Simulation summary

formula & symmetry & system & theory & remark & result & measured \\
\hline
hexagonal Al-Ag-Zn compound AlAgZn & P$\bar{6}$m2 & keeping the MgAgZn lattice & LDA (VWN) & - & density of states within about 0.2 eV of the Fermi level 0.349 states/eV per atom; mean Fermi velocity 9.331 10⁵ m/s & - \\
rock-salt SrO & Fm-3m & -2.4% uniaxial strain along [111] & r2SCAN+D4 & - & volume 16.9 Å³ per atom & unstrained SrO (Fm-3m): volume = 17.01 Å³/atom (diffraction) \\
ZrNiGe half-Heusler & - & +1.5% equibiaxial strain in (001) & HSE06 & - & calculated band gap 0.68 eV & - \\
triclinic CuHg$_2$AlTeS$_3$ & P1 & - & r2SCAN & - & lowest optical phonon at the zone centre (negative if imaginary) 28.23 cm⁻¹ & - \\
rhombohedral Ca$_2$Ni$_3$As (calcium nickel arsenide) & R$\bar{3}$m & keeping the Ca$_2$Rh$_3$As lattice & r2SCAN & - & mean distance to the nearest neighbour 2.671 Å; mean distance from the Ni site to its 12 nearest neighbours 2.884 Å & - \\
trigonal InGa$_5$As$_6$ (indium gallium arsenide) & P3m1 & - & HSE06 & - & calculated band gap 0.85 eV & - \\
monoclinic InPS$_2$Se$_2$ & C2 & - & PET-OMAD-S+D3(BJ) (machine-learned potential) & without LO-TO splitting & top optical phonon 535 cm⁻¹ & - \\
rhombohedral Mg$_3$Zn$_2$O$_5$ (magnesium zinc oxide) & R$\bar{3}$m & - & PET-OMAD-S (machine-learned potential) & - & lowest optical phonon at the zone centre (negative if imaginary) 95.77 cm⁻¹; mean lattice thermal conductivity at 300 K 8.527 W/(m K); lattice thermal conductivity across the c axis at 300 K 9.877 W/(m K); lattice thermal conductivity along the c axis at 300 K 5.828 W/(m K); mean lattice thermal conductivity at 300 K with a single isotope of each element 8.733 W/(m K) & - \\
rhombohedral ScBiO$_3$ (scandium bismuth oxide) & R$\bar{3}$ & - & GW (G₀W₀@r2SCAN) & - & calculated band gap 3.34 eV & - \\
tetragonal Y$_4$Ti$_4$Ga$_3$Ge (yttrium titanium gallium germanide) & I4mm & - & PBEsol & - & energy of formation -0.52 eV per atom & - \\
NaCl-type CrC & - & -1.6% equibiaxial strain in (110) & HSE06 & - & volume 8.7 Å³ per atom & - \\
monoclinic SrCaYAgSe$_4$ & P2/m & - & PBEsol & - & longitudinal speed of sound in a polycrystal 4.208 km/s; transverse speed of sound in a polycrystal 2.245 km/s; elastic Debye temperature 254.4 K & - \\